Calculated properties

| compound | space group | case | theory | remark | result | measured |
|---|---|---|---|---|---|---|
| Zr3OsGa5 | P-62m | - | GGA-PBEsol | - | net moment 0.0 μB/atom | - |
| K2PdTe2 | Immm | - | r2SCAN, of the electrons alone, at long wavelengths | - | birefringence 1.362; refractive index 2.657 | - |
| double perovskite Sr2CaUO6 | - | - | r2SCAN meta-GGA | - | volume 15 Å³/atom | - |
| Ba2Rh3Pd | R-3m | - | GGA-PBEsol | - | volume 20 Å³/atom | - |
| RbBiO2 | C2/c | - | r2SCAN meta-GGA | - | volume 22 Å³/atom | - |
| NiAs-type MnSe | - | - | HSE06+D3 | - | largest atomic moment 4.40 μB; magnetisation 0.00 T; lead of parallel spins over the best other order -161 meV per magnetic atom | - |
| half-Heusler YPtSb | - | - | HSE06 with spin-orbit coupling | - | spin splitting at the conduction edge in HSE06 0.000 meV; band gap with spin-orbit coupling in HSE06 0.58 eV; spin splitting at the valence edge in HSE06 2 meV; split-off energy of the valence edge in HSE06 0.774 eV; linear coefficient of the conduction edge's spin splitting in HSE06 0.00 eV Å; excess of the least direct gap over the band gap with spin-orbit coupling in HSE06 0.00 eV | band gap 0.16 eV (high-temperature resistivity) |
| Cs2TeO4 | C2/m | - | r2SCAN meta-GGA | - | net moment 0.0 μB/atom | - |
| Zr3Ga | Pm-3m | - | r2SCAN meta-GGA | - | density 6.96 g/cm³; energy above competing phases 47 meV/atom; states at Fermi level 0.65 per eV per atom | - |
| In2TaBrF6 | P-3 | - | r2SCAN+rVV10 with independent particles and G0W0's gap, at long wavelengths | - | long-wave birefringence by independent particles 0.079; long-wave refractive index by independent particles 1.82 | - |
| Ca4NiBN4 | P4/mmm | - | r2SCAN meta-GGA | the magnetic order is undecided | net moment 0.1 μB/atom | - |
| LiGa2SbO6 | R3 | - | PBE, averaged at 300 K | - | mean hole mass 2.99 mₑ | - |
| MgNb2O4 | Pnnm | temperature: 300 | Boltzmann equation in r2SCAN | - | mean lattice thermal conductivity at 300 K by the Boltzmann equation in r2SCAN 29.43 W/(m K) | - |
| AgC4N3 | P21/m | - | r2SCAN+D4 | - | net moment 0.0 μB/atom | - |
| KSCN | Pbcm | - | r2SCAN meta-GGA | - | highest vibration at Γ, without the longitudinal shift 2084 cm⁻¹; strongest Raman line between 700 and 1400 cm⁻¹ 793 cm⁻¹; scattering efficiency of the strongest Raman line between 700 and 1400 cm⁻¹ 52.7 10⁻⁹ per cm and steradian; scattering efficiency of all the Raman lines between 700 and 1400 cm⁻¹, longitudinal ones aside 61.1 10⁻⁹ per cm and steradian; share of the strongest Raman line between 700 and 1400 cm⁻¹ in the spectrum's area 6 % | - |
| Na2S | P63/mmc | - | r2SCAN+rVV10 with independent particles and HSE06's gap, where absorption reaches 1 per μm | - | photon energy at which absorption reaches 1 per μm 2.92 eV | - |